Simulation summary

The (40-1) surface of OF (C2) was studied in r2SCAN+rVV10, where its γ_surf equals 0.06 J/m2.
Within r2SCAN+rVV10, GeTe (P2_13, cubic) is found to have a cell volume per atom of 27.3 Å3/atom. Experimentally, GeTe (Fm-3m) has a volume of 27.27 Å³/atom (diffraction).
AgCuIn2S4 (R3m, rhombohedral) was studied in r2SCAN meta-GGA, where its net magnetization equals 0.00 μB per atom.
Within r2SCAN meta-GGA, AgHg2PO4 (Pbam, orthorhombic) is found to have a bulk modulus B of 70 GPa.
Within r2SCAN meta-GGA, AgGa2Si2As5 (P2_1, monoclinic) is found to have an aa component of the lattice thermal conductivity tensor at 300 K (BTE with r2SCAN force constants) of 8.03 W/m-K, a phonon thermal conductivity along b at 300 K from r²SCAN Boltzmann transport calculations of 9.80 W/m-K, a r2SCAN BTE lattice thermal conductivity along c at 300 K of 7.94 W/m-K, a Λ50 at 300 K (phonon BTE, r2SCAN) of 351.6 nm, a Tr(κL)/3 of the isotopically pure material at 300 K (BTE, r2SCAN functional) of 8.64 W/m-K and a four-phonon contribution to the total scattering rate of heat-carrying phonons at 300 K (BTE, r2SCAN) of 9.9 %.
Nd2BiHfO4 (P4/mmm) was studied in r2SCAN, for the best-conducting or the mean polarisation, where its Epl of the lowest plasmon mode (best-conducting or average polarization) equals 2.04 eV.
Sr5La2Bi2MgAlO9 (Cmmm, orthorhombic) was studied in r2SCAN meta-GGA, where its smallest principal plasma frequency ħω_p equals 0.00 eV, its second-highest principal plasma energy divided by the highest equals 1, its α_sol (flat surface) equals 56 %, its daylight transmittance at a film thickness of 10 nm equals 96 %, its plasmonic figure of merit −ε′/ε″ at 633 nm equals 0.00 and its reflectance at 633 nm equals 39 %.
CuGe2P3 (Imm2, orthorhombic) (temperature: 300) was studied in Boltzmann equation in PET-MAD, on a structure that the potential relaxed and DFT didn't, where its off-diagonal share of the lattice thermal conductivity at 300 K in an MLIP-based BTE calculation equals 0.43 %, its relative contribution of four-phonon processes to the scattering of heat-carrying modes at 300 K, from the Boltzmann transport equation with a machine-learned potential equals 13.5 %, its phonon MFP at 50% of cumulative κL at 300 K from the Boltzmann transport equation with an MLIP equals 198.9 nm, its κph(300 K) along a from Boltzmann transport with a machine-learned force field equals 26.28 W/m-K, its κph,b (300 K, MLIP + BTE) equals 25.80 W/m-K and its κph ∥ c (300 K, BTE, ML potential) equals 25.15 W/m-K. Experimentally, CuGe2P3 (phase not stated) has a thermal conductivity of 3.76 W/(m K) (300 K).